ZrS (zirconium monosulfide) (space group P4/nmm), +2% biaxial strain in the (001) plane by HSE03 → volume 18.0 Å³/atom [lab value: unstrained ZrS (P4/nmm): volume = 19.88 Å³/atom (diffraction)]
Ra2YMoO6 (radium yttrium molybdenum oxide) (space group Fm-3m), -0.75% biaxial strain in the (001) plane by PET-MAD-S 1.6 (machine-learned potential) → energy relative to the unstrained cell 1.522 meV/atom, mean in-plane stress, positive in tension -2.049 GPa
Pt3TeS5 (space group Cm), +3% uniaxial strain along [010] by vdW-DF-C09 → density of states within about 0.2 eV of the Fermi level 0.167 states/eV per atom, energy relative to the unstrained cell 7.692 meV/atom, uniaxial stress, positive in tension 4.351 GPa
Ba3Lu2S6 (space group I4/mmm) by DFT-PBEsol → electron effective mass 0.89 m_e
As4 I1 K1 O6 (space group P6/mmm) by hybrid DFT (HSE06) → theoretical band gap 3.58 eV
Be1 O1 Te2 Zn2 (space group P6_3mc) by hybrid DFT (HSE06) → theoretical band gap 0.43 eV
C6 Si3 Sn1 (space group Cm), at 10 GPa by DFT (r2SCAN) (remark: without LO-TO splitting) → highest zone-center phonon 1096 cm-1
SrAl2S4 (strontium thioaluminate) (space group I422), +0.8% biaxial strain in the (110) plane by hybrid DFT (HSE06) → theoretical band gap 4.95 eV
Y2Ni3P4 (space group P-4m2) by DFT (LDA) → formation energy -1.18 eV/atom
alpha-diplatinum silicide, +1.8% shear strain between [110] and [001] by hybrid DFT (HSE06) → lowest optical phonon at the zone centre (negative if imaginary) 140.2 cm⁻¹
FrNiH (francium nickel hydride) (space group Cmcm) by hybrid DFT (HSE06) → lowest optical phonon at the zone centre (negative if imaginary) 32.51 cm⁻¹
Se1 Te1 V4 (space group Imma) by r2SCAN+D3(BJ) → formation energy -0.35 eV/atom